DFT results

Compound  Space group  System  Theory  Remark  Result  lab value
Al29 H3 In6 P36  P3m1, No. 156  -  r2SCAN  -  density ρ 2.79 g/cm3; formation energy with respect to competing phases 26 meV/atom; cohesive energy Ec 3.97 eV per atom  -
Hf3ZrN4  Pm-3m  -  r2SCAN  -  modulus of rigidity (G) 165 GPa; Young's modulus (Y) 413 GPa  -
Ag15 Al7 B8 Gd1 H1 O32  P1, No. 1  -  r2SCAN  the magnetic order is undecided  maximum local magnetic moment 6.78 Bohr magnetons; μ0M 0.12 T; lowest energy among non-FM spin configurations, referenced to FM 0.0 meV per magnetic atom  -
Co1 Fe3 Sc2  P6₃/mmc, No. 194  -  r2SCAN  -  maximum local magnetic moment 2.64 Bohr magnetons; μ0M 0.92 T; absolute spin polarisation at the Fermi level 7 %; lowest energy among non-FM spin configurations, referenced to FM 147 meV per magnetic atom  -
Hf1 S1 Te1  Pnma, No. 62  -  r2SCAN  -  volume 21.3 Å3/atom  -
Al1 K1 La4 O20 Ta4 Ti1  P1̄, No. 2  -  r2SCAN  -  modulus of rigidity (G) 29 GPa; Young's modulus (Y) 70 GPa  -
Cs2 Cu2 Ge1 O6 Ti1  P2/c, No. 13  -  an optimally tuned hybrid (PBE-based)  -  tuned short-range Hartree–Fock exchange fraction 29.4 %; ⟨r²⟩ − ⟨r⟩² of the Wannier function used for tuning 0.90 Å²  -
Al2 O4 V1  P4̄m2, No. 115  -  r²SCAN+U  -  enthalpy of formation -3.00 eV per atom  -
Ga1 Ir4 Te4 Zn1 (0001)  P3̄m1, No. 164  -  r2SCAN  -  surface energy σ 0.08 J m⁻²  -
S28 Ti15 (0001)  P312, No. 149  -  r²SCAN+D4  -  surface energy σ 0.12 J m⁻²  -
NaOH (sodium hydroxide)  P2₁/m, No. 11  -  r²SCAN+rVV10  -  enthalpy of formation -1.46 eV per atom  NaOH (Cmcm): formation enthalpy = -425.8 kJ/mol, or -1.471 eV/atom (powder, 298.15 K, solution calorimetry in water)
Au1 Cs2 (110)  P4₂/mnm, No. 136  slab: large  r2SCAN  -  r²SCAN ΔE_ads(H) -0.13 eV; CH₃ adsorption energy (r2SCAN) 0.64 eV; r2SCAN adsorption energy of H relative to that of CH₃ -0.77 eV  -
KHTe2O6F2  P1  -  r²SCAN+rVV10  -  modulus of rigidity (G) 26 GPa; Young's modulus (Y) 65 GPa  -
Ba4 O1 Zn2  I4/mmm, No. 139  -  r2SCAN  -  density ρ 4.72 g/cm3; formation energy with respect to competing phases 70 meV/atom; cohesive energy Ec 2.83 eV per atom; DOS at the Fermi level 0.43 per eV per atom  -
Ni2 Si2 Tm1  I4/mmm, No. 139  -  r2SCAN  -  enthalpy of formation -0.88 eV per atom  -
Ag1 Al1 Cd1 Mg1 S4  I4̄, No. 82  -  r²SCAN+rVV10  -  K0 68 GPa  -
WN  Pm-3m  -  r2SCAN  -  density ρ 14.29 g/cm3; formation energy with respect to competing phases -14 meV/atom; cohesive energy Ec 6.86 eV per atom; DOS at the Fermi level 0.26 per eV per atom  WN (phase not stated): density = 15940 kg/m³
F1 I1 Si2 Sr5  I4/mcm, No. 140  -  r2SCAN  -  volume 32.6 Å3/atom  -
Ba6 In3 Mg20  Imm2, No. 44  -  r2SCAN  -  modulus of rigidity (G) 22 GPa; Young's modulus (Y) 53 GPa  -
Cs3 Mn2 Se4  Cmcm, No. 63  -  r²SCAN+rVV10  -  volume 35.6 Å3/atom  -
Ba1 Cu1 N1  C2/c, No. 15  -  r²SCAN+rVV10  -  volume 20.3 Å3/atom  volume = 20.67 Å³/atom (diffraction)
Ta7S2  I4/mmm  -  r²SCAN+rVV10  -  calculated electronic band gap 0.00 eV  -
vanadium dioxide(B)  C2/m, No. 12  -  r2SCAN  -  volume 11.3 Å3/atom  volume = 11.42 Å³/atom (diffraction)
Na8 O6 Si1 (101̄0)  P6₃cm, No. 185  -  r2SCAN  -  surface energy σ 0.62 J m⁻²  -
Tl2Zn3Mo6O16  R-3m  -  r2SCAN  -  density ρ 6.60 g/cm3; formation energy with respect to competing phases 25 meV/atom; cohesive energy Ec 5.12 eV per atom  -
In₂Si₂O₇ (indium disilicate)  P2₁/c, No. 14  -  a search for surface states (r²SCAN)  -  calculated surface Eg with a semi-local functional 3.00 eV  -
Ge2 Li1 P1 S1 Zr2  P4/nmm, No. 129  -  r2SCAN  -  net spin moment 0.00 μ_B/atom  -
Cd1 Mg1 O5 Zn3 (120)  Pna2₁, No. 33  -  r2SCAN  -  E_vac − E_VBM 5.93 eV  -
Mg31SiTe24S8  Cmm2  -  HSEsol  -  calculated electronic band gap 1.10 eV  -
Ag1 K2 P1  Cmcm, No. 63  -  r²SCAN+rVV10  -  density ρ 3.29 g/cm3; formation energy with respect to competing phases -45 meV/atom; cohesive energy Ec 2.58 eV per atom  -
Al1 Ge8 La12 Si3  Amm2, No. 38  -  r2SCAN  -  lowest energy among non-FM spin configurations, referenced to FM -12 meV per magnetic atom  -
Ge1 N2 Y3  P6₃/mmc, No. 194  -  r2SCAN  -  K0 125 GPa  -